Calculated properties

1. Ba2ScAuO6 in Fm-3m: GGA-PBEsol formation energy -2.19 eV per atom
2. Y2PdMn3Ga4 in P-4m2: r²SCAN density of states within about 0.2 eV of the Fermi level 0.531 states/eV per atom, spin polarisation near the Fermi level -3.49 %, shear modulus (Hill average) 27.35 GPa, Young's modulus (Hill average) 74.21 GPa, elastic constant C11 116.2 GPa, elastic constant C12 55.78 GPa
3. MgPbSn2Te4 in Imma, ordered Imma structure with 46% unlike-atom pairs: PBE0 (remark: doubtful: it includes the strain energy of another functional's geometry) energy relative to the P2/m order -0.032 meV/atom
4. HfZrI4Cl2 in C2, +2% biaxial strain in the (001) plane, other dimensions held: LDA (remark: doubtful) density of states within about 0.2 eV of the Fermi level 0.505 states/eV per atom
5. FePt4Zn in P4/mmm, -3% equibiaxial strain in (001): GGA-PBEsol theoretical band gap 0.00 eV
6. TaNi7 in P-6m2: SCAN (remark: doubtful: the average over energy may be far from the value at the Fermi level itself, and can even change the other way) density of states within about 0.2 eV of the Fermi level 1.403 states/eV per atom
7. Ta2Ni5Pd5 in Pmmm, [010] axis strained uniaxially by -3%: EAM (force field) volume 13.7 Å³ per atom
8. Ru4Ni5 in I4/mmm: r²SCAN+rVV10 formation energy 0.17 eV per atom
9. anticotunnite Li2O, [001] axis strained uniaxially by +0.75%: HSE06 lattice constant a 5.038 Å, lattice constant b 3.081 Å, lattice constant c 5.858 Å, density 2.182 g/cm³, mean distance to the nearest neighbour 1.943 Å, shortest distance from O to its first shell of neighbours 1.942 Å; vs experiment: unstrained Li2O (Fm-3m): density 2.01 g/cm³ (288 to 293 K)
10. orthorhombic PbO: optB88-vdW (remark: doubtful: it relaxed to a cell whose proportions differ from the given one's by over 8%) volume 19.6 Å³ per atom; vs experiment: volume 19.22 Å³/atom (diffraction)
11. ilmenite-type LiNbO3, [1-100] axis strained uniaxially by +0.75%: mBEEF (remark: doubtful) hole mass (harmonic mean over directions) 1.844 m_e
12. NpIr2Si2 in P4/nmm, [001] axis strained uniaxially by +1.5%: PET-OMat-S (machine-learned potential) (remark: not the ground state; without LO-TO splitting) highest zone-center phonon 423 cm⁻¹
13. TiSe5 in Cmcm, pressure: 1 GPa: r²SCAN+D3(BJ) theoretical band gap 0.00 eV
14. CuGeF6 in P3: PBEsol+DMFT largest lasting moment of a d shell in the paramagnet 0.955 μB, largest instantaneous moment of a d shell 0.980 μB, mass enhancement of the quasiparticles 1.000
15. MgBeHg2Te4 in P3m1: r²SCAN volume 31.9 Å³ per atom
16. VNi2Se6 in C2/m, on the lattice of VNi2Te6: HSE06 largest spin moment on one atom 1.963 μB
17. TiPd in P4/nmm: PET-MAD-S 1.6 (machine-learned potential) volume 15.7 Å³ per atom; vs experiment: TiPd (Pm-3m): volume 16.08 Å³/atom (diffraction)
18. Y3Sc3C2 in C2: r²SCAN density of states within about 0.2 eV of the Fermi level 1.080 states/eV per atom
19. PbAg2SnS4 in Imma: PET-MAD-S 1.6 (machine-learned potential) formation energy -0.35 eV per atom
20. CoPd7 in Fm-3m, fixed CoFe7 cell: HSE06 magnetic moment 0.64 μB per atom
21. In2GaBNP3 in P1, +2% (010) biaxial strain, out-of-plane dimension fixed: HSE06 mean distance to the nearest neighbour 1.986 Å, shortest distance from In to its first shell of neighbours 2.249 Å, longest distance from In to its first shell of neighbours 2.701 Å
22. HfTaAl in P63/mmc, on the lattice of TiTaAl: r²SCAN theoretical band gap 0.00 eV
23. ScSbSe3 in Cc: LDA (remark: doubtful: it includes the strain energy of another functional's geometry) formation energy -0.88 eV per atom
24. C2H12F6N2Si in C2/c: HSE06+D3(BJ) theoretical band gap 9.06 eV